DFT results

compound  space group  case  theory  calculated band gap [eV]  experiment
InSb(001) surface  Pa-3  film 7.9 angstroms in thickness  PBEsol  0.48  bulk InSb (sphalerite, F-43m): band gap = 0.17 eV (300 K, direct)
Hf3SnC4  P-43m  -  HSE06  1.50  -
BaTeO3  P2_1/m  -  r²SCAN  2.81  optical gap = 3.8 eV (from a Tauc plot for direct transitions, at an unstated temperature, by diffuse reflectance, on a powder)
zinc blende MgSe(110) surface  F-43m  film 6.3 angstroms in thickness  HSE06@PBE  3.55  bulk MgSe (zinc blende, F-43m): band gap = 4.05 eV (300 K)
orthorhombic NiGe(010) surface  -  film 6.9 angstroms in thickness  LDA  0.00  -
ordered Sn0.5Ge0.5(0001) surface  R-3m  21.2 Å thick hydrogen-passivated film  PBEsol  0.00  -
ordered InP0.5As0.5(11-20) surface  P3m1  film 4.2 angstroms in thickness  HSE06@PBE  2.48  -
BC8 C(001) surface  -  8.9 Å thick hydrogen-passivated film  LDA  2.55  bulk C (diamond, Fd-3m): band gap = 5.4 eV (300 K)
BaSrZr2O6  Pmn21  -  PBEsol  3.45  -
rock-salt YN  Fm-3m  (001) surface, 12.3 Å film  HSE06@PBE  1.35  bulk YN (Fm-3m): band gap = 1.5 eV
wurtzite InN(11-20) surface  -  film 7.1 angstroms in thickness  HSE06+D3(BJ)  1.28  bulk InN (P63mc): band gap = 0.7 eV (photoluminescence)
ZrHfS2Se2  Cm  2D form, 2L  HSE06@PBE  1.36  -
NaCl-type SnSe(001) surface  -  film 8.9 angstroms in thickness  HSE06  0.53  bulk SnSe (orthorhombic distorted rock salt): band gap = 0.9 eV (300 K, indirect)
ordered In0.5Ga0.5Se  P6_3mc  -  LDA  0.19  -
Ga3ScO6  R3  -  GW (G0W0 from PBEsol)  5.10  -
Cd2Mg2Se3Te(11-20) surface  P3m1  film 8.8 angstroms in thickness  PBE  1.89  -
ordered Mg0.5Cd0.5Te  R3m  -  HSE06@PBE  2.02  -
Al6As2PSb3  P31m  -  HSEsol  0.91  -
rutile (TiO2)  -  -  TPSS  1.94  band gap = 3.0 eV (rutile, direct)
B4N3P  R-3m  -  HSE06@PBE  3.65  -
CdI2-type HfSe2  -  -  rVV10  0.44  band gap = 1.31 eV (20 K, transmittance and thermoreflectance)
HfSiC2(11-20) surface  P3m1  film 5.0 angstroms in thickness  HSE06@PBE  1.16  -
InLa3  Fm-3m  -  PBE+D3(BJ)+SOC  0.00  InLa3 (Pm-3m): band gap = 0 eV (a metal, no gap)
LiAgTe  F-43m  (110) surface, 11.5 Å film  PBE  1.15  -
monoclinic InSe  -  2D form, 1 layer thick  HSE06@PBE  2.34  InSe (R3m): band gap = 1.47 eV (nanostructure, 5 layers, 300 K, Photoluminescence)
WPt  Pmma  -  PBE  0.00  -
ordered AlP0.75As0.25  R3m  -  BLYP  1.56  -
wurtzite CuCl(10-10) surface  -  film 6.4 angstroms in thickness  PBEsol  1.34  bulk CuCl (F-43m): band gap = 3.4 eV (direct)
In4HgZnS8  F-43m  -  HSE06@PBE  1.59  -
zinc-blende GaP  F-43m  (110) surface, 7.7 Å film  LAK  1.78  bulk GaP (zincblende, F-43m): band gap = 2.25 eV (300 K)
cubic SnSrO3  -  -  r2SCAN0  4.32  SnSrO3 (orthorhombic perovskite, Pnma): band gap = 4.27 eV (indirect)
PtTiSi2(100) surface  Pmn2_1  film 6.0 angstroms in thickness  PBEsol  0.00  -